First-principles data

1. hexagonal K3Bi (space group P63/mmc), at 1 GPa: HSE06@PBE calculated smallest direct gap 0.747 eV
2. Mg₂SiO₄ (space group P3̄m1), -2.4% biaxial strain in the (0001) plane, other dimensions held: HSE calculated smallest direct gap 6.997 eV, hole effective mass mh* harmonically averaged over directions 3.502 m₀, average in-plane stress (σxx + σyy)/2 (tensile > 0) -7.305 GPa [experiment: unstrained Mg2SiO4 (forsterite, Pnma): band gap 7.8 eV]
3. wurtzite-stannite Cu₂ZnGeS₄ (space group Pmn2₁): HSE calculated smallest direct gap 1.844 eV [experiment: smallest direct gap 2.38 eV (300 K, electrolyte electroreflectance)]
4. WSBr₄ (space group P1̄): DD-r2SCANH calculated smallest direct gap 3.026 eV